Calculated properties

Ba5Cr2BiO10 (I4/mmm, tetragonal) was studied in PBE+U, where its max. atomic spin moment ms equals 2.610 μ_B.

Within DFT (LDA), Sb2Se3 (C2/m) is found to have an atomic volume of 26 Å^3/atom. When Sb2Se3 (Pnma) is measured, the volume is 27.09 Å³/atom (diffraction).

Within DFT (PBE), Sr2HfNbO6 (P4/mmm, tetragonal) (+2.25% strain applied along the [001] axis) is found to have a density of states within about 0.2 eV of the Fermi energy of 0.280 states/eV per atom, an energy relative to the unstrained structure of 5.968 meV atom⁻¹ and a uniaxial stress (tension positive) of 6.192 GPa.

Cd3In2SiO8 (Cm) was studied in SevenNet-0 (machine-learned potential), where its heat of formation equals -1.4 eV/atom.

Within WC, 2H-aluminum monophosphide is found to have a C13 of 46.21 GPa, a C33 of 172.6 GPa, a C44 of 35.97 GPa, a VRH Poisson's ratio of 0.283, an estimated Vickers hardness (empirical correlation) of 6.664 GPa and an isotropic aggregate VP of 7.888 km s⁻¹. In the lab, AlP (zincblende, F-43m) shows a Knoop hardness of 500 kgf/mm².

Within DFT (PBE), Fe4Pd (I4/mmm, tetragonal) is found to have a net spin moment of 2.2 μB per atom.

Within DFT (PBEsol), La3Sc3Tl2C2 (P-4m2, tetragonal) (+1.5% (001) biaxial strain) is found to have an out-of-plane strain normal to (001) of -0.801 %.

Lu2SbBi (R-3m, rhombohedral) was studied in DFT (PBE), where its density of states within about 0.2 eV of the Fermi energy equals 0.153 states/eV per atom and its mean Fermi velocity ⟨vF⟩ equals 7.730 10⁵ m/s.